At the r2SCAN level, trigonal CaCo2O6 (space group P-31m, trigonal) shows a lowest optical phonon at the zone centre (negative if imaginary) of -302.2 cm⁻¹. At the N12 level, orthorhombic AlGa2N4Sc (space group Pmm2, orthorhombic) shows a lowest optical phonon at the zone centre (negative if imaginary) of 158.5 cm⁻¹. At the r2SCAN level, kesterite Cu2Se4SnZn (space group I-4, tetragonal) (at 6 GPa) shows a lowest optical phonon at the zone centre (negative if imaginary) of 50.61 cm⁻¹, a mean lattice thermal conductivity at 300 K of 7.193 W/(m K), a lattice thermal conductivity across the c axis at 300 K of 7.062 W/(m K), a lattice thermal conductivity along the c axis at 300 K of 7.456 W/(m K) and a mean lattice thermal conductivity at 300 K with a single isotope of each element of 7.319 W/(m K). Experiment gives Cu2Se4SnZn (I-4) a thermal conductivity of 3.75 W/(m K) (at slightly above 300 K, on a pressed powder). Experiment gives Cu2Se4SnZn (I-4) at ambient pressure a thermal conductivity of 3.2 W/(m K). At the HSEsol level, rhombohedral Al4NiPtRh2 (space group R-3m, rhombohedral) shows a lowest optical phonon at the zone centre (negative if imaginary) of 93.65 cm⁻¹. According to PET-MAD-S 1.6 (machine-learned potential), trigonal Ag2FrRbTe2 (space group P-3m1, trigonal) (sheared by +1.12% between the [11-20] and [1-100] axes) has a lowest optical phonon at the zone centre (negative if imaginary) of 32.33 cm⁻¹. At the PBEsol0 level, Ruddlesden-Popper Ba2SnO4 (space group I4/mmm) (+3% shear strain between [001] and [100]) shows a lowest optical phonon at the zone centre (negative if imaginary) of 91.96 cm⁻¹. At the r2SCAN level, Sr2Au (space group Pnnm) shows a lowest optical phonon at the zone centre (negative if imaginary) of 36.82 cm⁻¹. According to PBEsol, orthorhombic As2Bi2Ga3In (space group Amm2, orthorhombic) (remark: metallic, and in good metals electrons carry most of the heat; the lattice part leaves out scattering by electrons, so may be too high) has a lowest optical phonon at the zone centre (negative if imaginary) of 30.20 cm⁻¹, a mean lattice thermal conductivity at 300 K of 5.020 W/(m K) and a mean lattice thermal conductivity at 300 K with a single isotope of each element of 5.038 W/(m K). At the PET-OMAD-S (machine-learned potential) level, Au3Cd2 (space group I4/mmm) (remark: doubtful: it relaxed to a cell whose proportions differ from the given one's by over 8%) shows a lowest optical phonon at the zone centre (negative if imaginary) of 46.88 cm⁻¹. According to PET-MAD-S 1.6 (machine-learned potential), trigonal CdS3TeZn3 (space group P3m1, trigonal) (-1.5% [1-100] uniaxial strain) has a lowest optical phonon at the zone centre (negative if imaginary) of 40.16 cm⁻¹. According to MACE-MPA-0 (machine-learned potential), tetragonal Pd2PtSn (space group P4/mmm, tetragonal) has a lowest optical phonon at the zone centre (negative if imaginary) of 94.57 cm⁻¹. At the r2SCAN level, rutile-type ZrO2 (space group P42/mnm) (+3% biaxial strain in the (001) plane) shows a lowest optical phonon at the zone centre (negative if imaginary) of 123.4 cm⁻¹, a mean lattice thermal conductivity at 300 K of 11.95 W/(m K), a lattice thermal conductivity across the c axis at 300 K of 9.276 W/(m K), a lattice thermal conductivity along the c axis at 300 K of 17.29 W/(m K) and a mean lattice thermal conductivity at 300 K with a single isotope of each element of 12.07 W/(m K). In the lab, unstrained ZrO2 (cubic fluorite, Fm-3m) shows a thermal conductivity of 2.09 W/(m K). In the lab, unstrained ZrO2 (phase not stated) shows a thermal conductivity of 2.09 W/(m K) (ceramic, 293 K, 3-10% porosity) and a thermal conductivity of 0.0195 W/(cm K), or 1.95 W/(m K) (ceramic, 298 K). According to optPBE-vdW, tetragonal LaMgSn2 (space group P4/mmm, tetragonal) has a lowest optical phonon at the zone centre (negative if imaginary) of 62.66 cm⁻¹. At the r2SCAN+D3(BJ) level, hexagonal At2HLu (space group P6_3/mmc, hexagonal) shows a lowest optical phonon at the zone centre (negative if imaginary) of 11.02 cm⁻¹. According to HSE06, cubic Co2GaGe (space group Fm-3m, cubic) ((001)-plane biaxial strain: +4.5%, cell clamped out of plane) has a lowest optical phonon at the zone centre (negative if imaginary) of 153.2 cm⁻¹. According to PET-OMat-S (machine-learned potential), tetragonal Al4As3GaP2 (space group I-4m2, tetragonal) has a lowest optical phonon at the zone centre (negative if imaginary) of 73.21 cm⁻¹.